- ZrTi2Si2 (space group P4/mbm): PBEsol formation enthalpy -0.83 eV/atom
- Ir2Co4AlGa5 (space group I4/mmm, No. 139): HSE03 total magnetic moment per atom 0.35 Bohr magnetons per atom
- AgLiSn2Br6 (space group R3), on the lattice of NaLiSn2Br6: DD-RSH-CAM theoretical smallest direct gap 4.617 eV
- B8P3As4Sb (space group Pm): r2SCAN (remark: without LO-TO splitting) top zone-centre optical mode 800 cm^-1
- PbWS4 (space group P1, No. 1): rVV10 DOS near EF (about ±0.4 eV) 0.491 states/eV per atom, highest Gamma-point phonon wavenumber of the calculated cell 363.0 cm^-1
- TiSi2-type RuAl2, +0.75% uniaxial strain along [010]: MACE-MPA-0 (machine-learned potential) (remark: without LO-TO splitting) top zone-centre optical mode 376 cm^-1
- LaTaAs2 (space group R-3m, No. 166): HSE06 lowest optical-branch frequency at the BZ center (negative for an imaginary mode) 92.35 cm^-1
- Hg2SnSiBi4 (space group I-4): LDA DOS near EF (about ±0.4 eV) 0.239 states/eV per atom
- NaCa2PO (space group P4/mmm, No. 123): SOGGA θD^el 540.2 K
- AgInC4N4 (space group P-43m, No. 215): PBEsol (remark: without LO-TO splitting) top zone-centre optical mode 2227 cm^-1
- Nb2Ru (space group I4/mcm), on the lattice of Nb2Fe: HSE06 DOS near EF (about ±0.2 eV) 0.692 states/eV per atom
- Zr2VSi2 (space group P4/mbm, No. 127), on the lattice of Nb2VSi2: r2SCAN phonon-limited basal-plane resistivity at 300 K 12.71 micro-ohm cm, 300 K lattice-scattering resistivity along c 14.43 micro-ohm cm, EPC constant λ 0.150, electron mean free path at 300 K 13.57 nm
- SrYIr4 (space group F-43m, No. 216): HSE06 theoretical VBM–CBM gap 0.00 eV
- Al3PSb2 (space group Imm2, No. 44): LDA V/N 25.3 A^3/atom
- In2Ga3As2Sb3 (space group R3m, No. 160), +0.5% biaxial strain in the (10-10) plane: PET-OMAD-S (machine-learned potential) V/N 28.6 A^3/atom
- Sn2PbSi (space group P-6m2, No. 187): SevenNet-l3i5 (machine-learned potential) (remark: doubtful: it relaxed to a cell whose proportions differ from the given one's by over 8%) V/N 33.7 A^3/atom
- HfPt4Se9Te (space group P3m1): rMS-RPBEl theoretical VBM–CBM gap 0.00 eV
- TiRuPdGa (space group I-4m2, No. 119), on the lattice of ZrRuPdGa: PBEsol phonon-limited basal-plane resistivity at 300 K 154.4 micro-ohm cm, 300 K lattice-scattering resistivity along c 10.15 micro-ohm cm, EPC constant λ 0.328, electron mean free path at 300 K 6.222 nm
- BaBi2Al2O7 (space group R32, No. 155), +1.5% biaxial strain in the (0001) plane, other dimensions held: DD-PBE0 theoretical VBM–CBM gap 5.83 eV
- Hf2ZrAl6 (space group P6/mmm, No. 191): HISS theoretical VBM–CBM gap 0.00 eV
- IrB (space group P-6m2, No. 187): r2SCAN V/N 10.8 A^3/atom
- MgZr2Au3 (space group P4/mmm, No. 123): r2SCAN DOS near EF (about ±0.2 eV) 0.685 states/eV per atom, unscreened plasma energy averaged over polarisation directions 6.102 eV, ab-plane unscreened plasma frequency 6.784 eV, ρ × λ (directional average) 8.587 10⁻¹⁶ Ω m², resistivity–mean free path product in the basal plane 6.791 10⁻¹⁶ Ω m², ρ0λ along c 18.23 10⁻¹⁶ Ω m²
- YScO4 (space group Cm, No. 8), at 6 GPa: PET-OMAD-S (machine-learned potential) V/N 11.1 A^3/atom
- PdCuGa2 (space group Fm-3m, No. 225): r2SCAN theoretical VBM–CBM gap 0.00 eV
- MgAgBi (space group P63mc, No. 186): HSE06 formation enthalpy -0.12 eV/atom
- chalcopyrite ZnSiP2 (space group I-42d, No. 122): SevenNet-l3i5 (machine-learned potential) V/N 19.4 A^3/atom
- InSbO3 (space group R3m, No. 160): r2SCAN+rVV10 electron band mass 0.49 m_e
- CdZn4S5 (space group R3m, No. 160), on the lattice of CdZn4Se5: Stillinger-Weber (force field) (remark: without LO-TO splitting) top zone-centre optical mode 405 cm^-1
- ZnO, +1% uniaxial strain along [11-20]: PBEsol V/N 11.8 A^3/atom; vs experimental value: unstrained ZnO (P63mc): volume 11.90 Å³/atom (293 K, diffraction)
- ScTiW4 (space group F-43m, No. 216), on the lattice of ScTiFe4: PBEsol DOS near EF (about ±0.2 eV) 0.459 states/eV per atom
- Ta2O5 (space group Pbam, No. 55): PBEsol lowest optical-branch frequency at the BZ center (negative for an imaginary mode) 50.45 cm^-1, direction-averaged lattice contribution to the thermal conductivity at 300 K 3.322 W/mK, mean κ_lat of the monoisotopic crystal at T = 300 K 3.323 W/mK; vs experimental value: Ta2O5 (phase not stated): thermal conductivity 0.2 W/(m K) (thin film coating, photothermal displacement)
- ZrPt2S2Se4 (space group P3m1, No. 156), +3% shear strain between [11-20] and [1-100]: HSE06+D3(BJ) DOS near EF (about ±0.2 eV) 0.101 states/eV per atom, strain energy per atom 3.658 meV atom⁻¹, τ 1.979 GPa